{"compound": "CsTmO₂", "space_group": "R3̄m, no. 166", "method": "HISS", "average volume per atom [Å3/atom]": 17.8}
{"compound": "BaAg2Al", "space_group": "Cmcm", "method": "r2SCAN meta-GGA", "average volume per atom [Å3/atom]": 26.1}
{"compound": "MgIr2CoC", "space_group": "P4/mmm", "method": "DFT-LDA", "average volume per atom [Å3/atom]": 12.0}
{"compound": "Ti2Fe2Ir2AlGa", "space_group": "P-4m2", "system": "1 + 1 superlattice", "method": "rMS-RPBEl", "average volume per atom [Å3/atom]": 13.3}
{"compound": "Na₂SrCaSb₂", "space_group": "P4̄m2, no. 115", "system": "periodic 2/2 multilayer", "method": "DFT (PBEsol)", "average volume per atom [Å3/atom]": 34.3}
{"compound": "VCoIrSi₃", "space_group": "R3m, no. 160", "system": "periodic 1/1 multilayer", "method": "DFT (PBEsol)", "average volume per atom [Å3/atom]": 14.1}
{"compound": "D03 Fe₃Ge", "method": "PET-OMat-S (machine-learned potential)", "average volume per atom [Å3/atom]": 11.6, "experiment": "Fe3Ge (P63/mmc): volume 12.21 Å³/atom (diffraction)"}
{"compound": "Rb2AgAuC4", "space_group": "Pmmm", "system": "1 + 1 superlattice", "method": "DFT (PBEsol)", "average volume per atom [Å3/atom]": 26.5}